{"compound": "HgZnS2", "space_group": "P63mc", "system": "+2.25% uniaxial strain along [1-100]", "method": "r2SCAN", "mean strain normal to the load axis [%]": -0.741}
{"compound": "AlGaSb2", "space_group": "P4/mmm", "method": "PBEsol", "density of states N(E) averaged over approximately EF ± 0.2 eV [states/eV per atom]": 0.544, "⟨vF⟩ [10⁵ m/s]": 8.503}
{"compound": "SnGe2Si7", "space_group": "R3m", "system": "+0.75% (0001) biaxial strain", "method": "PBE", "lattice constant a [angstrom]": 4.015, "cell parameter along the c axis [angstrom]": 48.74, "density [g/cm³]": 3.372, "nearest-neighbor distance averaged over all atoms [angstrom]": 2.401, "d_min(Ge–first shell) [angstrom]": 2.431, "longest Ge–X distance (X = first-shell neighbor) [angstrom]": 2.672}
{"compound": "Ba3Sn2Te7", "space_group": "I4/mmm", "system": "at a pressure of 2 GPa", "method": "MACE-MPA-0 (machine-learned potential)", "average volume per atom [Å3/atom]": 36.3}
{"compound": "TaNb2", "space_group": "Fmmm", "system": "-0.8% (001) biaxial strain", "method": "PBE", "longest Nb–X distance (X = first-shell neighbor) [angstrom]": 2.887, "strain component in the direction normal to (001) [%]": 1.027}
{"compound": "ZrOS", "space_group": "P3m1", "method": "vdW-DF", "elastic modulus C13 [GPa]": 15.61, "elastic modulus C33 [GPa]": 25.49, "elastic modulus C44 [GPa]": 6.14}
{"compound": "W7Cr", "space_group": "C2/m", "method": "GFN1-xTB (tight binding)", "lowest q = 0 optical phonon frequency ν_opt (minus sign if imaginary) [cm⁻¹]": 99.15}
{"compound": "NiNbS4", "space_group": "P-6m2", "system": "+1.2% (0001) biaxial strain", "method": "PBE+D3(BJ)", "density of states N(E) averaged over approximately EF ± 0.2 eV [states/eV per atom]": 0.532, "strain energy per atom [meV/atom]": 2.970, "⟨σ∥⟩ (tension positive) [GPa]": 2.449}
{"compound": "AuGaO3", "space_group": "C2/c", "system": "cell parameters taken from AuAlO3", "method": "PBE", "calculated smallest direct gap [eV]": 1.618}
{"compound": "NaLiH2", "space_group": "P4/mmm", "system": "+2% biaxial strain in the (001) plane", "method": "PBE+D3(BJ)", "average volume per atom [Å3/atom]": 10.9}
{"compound": "Hf2ZrMoN4", "space_group": "P-6m2", "system": "P-6m2 order with 0% unlike pairs", "method": "PBEsol", "density [g/cm³]": 10.92, "nearest-neighbor distance averaged over all atoms [angstrom]": 2.241, "lattice constant a [angstrom]": 3.055, "cell parameter along the c axis [angstrom]": 22.58}
{"compound": "ZnSnO3", "space_group": "C2/m", "system": "+1% uniaxial strain along [010]", "method": "PBEsol", "calculated smallest direct gap [eV]": 0.775, "experiment": "unstrained ZnSnO3 (R-3): band gap = 3.7 eV (powder, optical absorption)"}